Calculated properties

* alpha-HGaO₂ (space group No. 62): PBEsol formation enthalpy -1.69 eV per atom; vs measured: formation enthalpy -705.1 kJ/mol (powder, from solubility measurements and heat-capacity entropy)
* In2Te5 (space group Cmc21): PBE+D3 (remark: doubtful: it includes the strain energy of another functional's geometry) formation enthalpy -0.23 eV per atom; vs measured: In2Te5 (phase not stated): formation enthalpy -175.3 kJ/mol (298.15 K)
* BiSbSeTe₂ (space group No. 160), nanosheet, 1-layer-thick film: PBE+D3(BJ) formation enthalpy -0.13 eV per atom
* Ca₆As₂Cl₃Br₃ (space group No. 115): SevenNet-l3i5 (machine-learned potential) formation enthalpy -1.93 eV per atom
* WMoS₄ (space group No. 8), nanosheet, 1-layer-thick film: MACE-MPA-0 (machine-learned potential) (remark: doubtful: it includes the strain energy of another functional's geometry) formation enthalpy -0.85 eV per atom
* SnSi4GeC4 (space group Cm): PET-OMAD-S (machine-learned potential) formation enthalpy 0.16 eV per atom
* BaNi₂As₂ (space group No. 12): PET-OMat-S (machine-learned potential) formation enthalpy -0.64 eV per atom
* ZrSnS₂Se₂ (space group No. 6): r2SCAN+D3(BJ) formation enthalpy -1.05 eV per atom
* MoReSe₄ (space group No. 8), nanosheet, 1-layer-thick film: PET-MAD-S 1.6 (machine-learned potential) (remark: doubtful: it includes the strain energy of another functional's geometry) formation enthalpy -0.45 eV per atom
* Pt₄S₃Se₄Te (space group No. 6), nanosheet, 1-layer-thick film: MACE-MPA-0 (machine-learned potential) (remark: doubtful: it includes the strain energy of another functional's geometry) formation enthalpy -0.33 eV per atom
* TlInPb₂I₆ (space group No. 38): PET-OMAD-S (machine-learned potential) formation enthalpy -0.71 eV per atom
* Zn2Al5 (space group C2/m): SevenNet-0 (machine-learned potential) formation enthalpy 0.01 eV per atom
* MoSTe (space group No. 164): PBE+D3(BJ) formation enthalpy -0.59 eV per atom
* W₂MoVS₈ (space group No. 156): r2SCAN+rVV10 (remark: doubtful: it includes the strain energy of another functional's geometry) formation enthalpy -1.02 eV per atom
* CoNiTi₂O₆ (space group No. 146): r2SCAN (remark: not the ground state; doubtful: it includes the strain energy of another functional's geometry) formation enthalpy -2.47 eV per atom
* GeSn2N4 (space group R3m): PW91 (remark: doubtful: it includes the strain energy of another functional's geometry) formation enthalpy 0.15 eV per atom
* SnGe₂N₄ (space group No. 74): PET-OMat-S (machine-learned potential) formation enthalpy 0.13 eV per atom
* NbWSe₄ (space group No. 12), nanosheet, 1-layer-thick film: r2SCAN+D3(BJ) formation enthalpy -0.69 eV per atom
* Li₃NbTe₃S (space group No. 160): PET-OMAD-S (machine-learned potential) formation enthalpy -0.75 eV per atom
* TiO (space group No. 189): LDA formation enthalpy -2.98 eV per atom; vs measured: TiO (phase not stated): formation enthalpy -519.7 kJ/mol (298 K)
* CoSnO₃ (space group No. 155): PBE (remark: doubtful: it includes the strain energy of another functional's geometry) formation enthalpy -1.11 eV per atom
* Mn2P2As3Cl3 (space group P31m): vdW-DF-cx (remark: doubtful: it includes the strain energy of another functional's geometry) formation enthalpy -0.34 eV per atom
* Ga₂AlAs₃ (space group No. 44): rev-vdW-DF2 (remark: doubtful: it includes the strain energy of another functional's geometry) formation enthalpy -0.37 eV per atom
* VW2SiGe5 (space group Cm): MACE-MPA-0 (machine-learned potential) formation enthalpy -0.10 eV per atom
* Bi₂Sb₂Se₃Te₃ (space group No. 8), nanosheet, 1-layer-thick film: PBE+D3(BJ) formation enthalpy -0.16 eV per atom
* Mg4ZnO5 (space group R-3m): PBEsol formation enthalpy -2.54 eV per atom
* Ga₆AsP₄N (space group No. 1): PBEsol+D3 formation enthalpy -0.37 eV per atom
* Hf₂CO (space group No. 166): PBE (remark: doubtful: it includes the strain energy of another functional's geometry) formation enthalpy -1.78 eV per atom
* Pb₅S₄Se (space group No. 166): PBE formation enthalpy -0.56 eV per atom
* CrB₄ (space group No. 71): r2SCAN+rVV10 formation enthalpy -0.27 eV per atom
* gamma-Ge₃N₄ (space group No. 227): PET-OMAD-S (machine-learned potential) formation enthalpy -0.15 eV per atom; vs measured: Ge3N4 (phase not stated): formation enthalpy -61.9 kJ/mol (298 K)
* HfTiSn₂S₅Se₃ (space group No. 6): r2SCAN+rVV10 (remark: doubtful: it includes the strain energy of another functional's geometry) formation enthalpy -1.02 eV per atom